Computed values

crystal  space group  system  method  remark  highest zone-center phonon frequency [cm-1]  measured
Be1 Cd4 Te5  R3m, rhombohedral  +2% axial strain in the [0001] direction  DFT-PBEsol  without LO-TO splitting  451  -
Bi2 Br4 Cl1 I1  Cm, monoclinic  -  DFT (LDA)  without LO-TO splitting  208  -
Ga1 In1 P1 Sb1  P3m1, trigonal  under biaxial strain of -1% in the (0001) plane  DFT-PBEsol  without LO-TO splitting  308  -
Si3 Sn5  P-43m, cubic  -  DFT (r2SCAN)  without LO-TO splitting  333  -
tellurium (Te)  P3₁21, trigonal  +1.5% [0001]/[1-100] shear strain  DFT (r2SCAN)  without LO-TO splitting  144  unstrained Te (crystalline tellurium, P3121): highest zone-centre phonon = 142 cm⁻¹ (Raman scattering)
Au2InGaS4  I-4  -  DFT (r2SCAN)  without LO-TO splitting  336  -
Ni2CuPb  I4/mmm  -  DFT (LDA)  without LO-TO splitting  224  -
lithium zinc nitride (LiZnN)  F-43m, cubic  -  DFT-PBEsol  without LO-TO splitting  483  -
Hf2 Mg1 N1  Cmcm, orthorhombic  constrained to the Hf₂ZnN lattice  DFT (r2SCAN)  without LO-TO splitting  593  -
Ga3AsBi2  P3m1  -  DFT (r2SCAN)  without LO-TO splitting  239  -
La1 Lu1 S3  Pnma, orthorhombic  -  DFT (r2SCAN)  without LO-TO splitting  350  -
Ga1 Ir3 V2  P4/mmm, tetragonal  -  DFT-PBEsol  without LO-TO splitting  320  -
ZnBiAsSe  R3m  on the lattice of ZnInAsSe  optB88-vdW  without LO-TO splitting  229  -
Mg2HgZn2Se5  I-4m2  -  DFT (r2SCAN)  without LO-TO splitting  334  -
S1 Se1 Zn2  I-42d, tetragonal  -  MACE-MPA-0 (machine-learned potential)  without LO-TO splitting  286  -
CsScS2  P63/mmc  at 3 GPa  DFT (r2SCAN)  without LO-TO splitting  381  -